{"formula": "BaGaPtSn2", "sg": "I4mm, No. 107", "xc": "HSE06", "average volume per atom [Å³/atom]": 25.2}
{"formula": "MoSe2Te2Ti", "sg": "P3m1, No. 156", "xc": "rev-vdW-DF2", "calculated band-gap energy [eV]": 0.00}
{"formula": "B3CrMo", "sg": "Amm2, No. 38", "case": "1 + 1 superlattice", "xc": "PBEsol", "density of states N(E) averaged over approximately EF ± 0.4 eV [states/eV per atom]": 0.566, "spin polarisation of the electronic states near the Fermi level [%]": 12.14, "maximum spin magnetic moment on a single atom [Bohr magnetons]": 1.113}
{"formula": "CaMgPb2Sr2", "sg": "P21/c, No. 14", "case": "2 + 2 superlattice", "xc": "r2SCAN", "E_form [eV/atom]": -0.67}
{"formula": "CaPZn", "sg": "C2/m, No. 12", "xc": "HSE12", "median energy of optical transitions [eV]": 4.272}
{"formula": "AlBiCsH", "sg": "P3m1, No. 156", "xc": "LDA", "electron effective mass m* [m_e]": 0.07}
{"formula": "pyrite-type PdSe2", "xc": "PET-OMAD-S (machine-learned potential)", "average volume per atom [Å³/atom]": 19.4, "expt.": "PdSe2 (Pbca): volume 21.20 Å³/atom (diffraction)"}
{"formula": "wurtzite MgS", "xc": "BLYP+U", "average volume per atom [Å³/atom]": 23.7, "expt.": "MgS (Fm-3m): volume 17.61 Å³/atom (diffraction)"}
{"formula": "ordered NaSr0.5Ca0.5Sb", "sg": "P-4m2, No. 115", "case": "1 + 1 superlattice", "xc": "r2SCAN", "E_form [eV/atom]": -0.96}
{"formula": "S2Se2SnZr", "sg": "C2, No. 5", "case": "1 + 1 superlattice", "xc": "PET-OMat-S (machine-learned potential)", "average volume per atom [Å³/atom]": 33.4}
{"formula": "AuAg", "sg": "R-3m", "xc": "vdW-DF3-opt1", "E_form [eV/atom]": -0.05, "expt.": "Ag0.5Au0.5 (alloy, Fm-3m): formation enthalpy -0.95 kcal/mol (solid solution)"}
{"formula": "Ta2TiW", "sg": "P4/mmm, No. 123", "xc": "MS-B86bl", "average volume per atom [Å³/atom]": 17.1}
{"formula": "InO3Sb", "sg": "R3c, No. 161", "xc": "OFR2", "E_form [eV/atom]": -1.46}
{"formula": "bct Sn", "sg": "I4/mmm, No. 139", "xc": "PET-OMat-S (machine-learned potential)", "remark": "doubtful: it relaxed to a cell whose proportions differ from the given one's by over 8%", "isotropic shear modulus μ (Hill approximation) [GPa]": 7.30, "aggregate Young's modulus Y (VRH) [GPa]": 20.87, "elastic constant C11 [GPa]": 56.40, "elastic constant C12 [GPa]": 51.01, "elastic constant C13 [GPa]": 31.81, "elastic constant C33 [GPa]": 107.4, "expt.": "Sn (β (tetragonal), I41/amd): shear modulus 20.6 GPa; Sn (β, I41/amd): Young's modulus 50 GPa (298 K)"}
{"formula": "ZrPdGa", "sg": "P63/mmc", "xc": "PBEsol+DMFT", "largest lasting magnetic moment of any d shell in the paramagnetic regime [Bohr magnetons]": 0.017, "largest instantaneous d-shell magnetic moment [Bohr magnetons]": 0.795, "m*/m_band": 1.008}
{"formula": "IrRhSi2", "sg": "Pmn21, No. 31", "case": "2 + 2 superlattice", "xc": "r2SCAN", "E_form [eV/atom]": -0.79}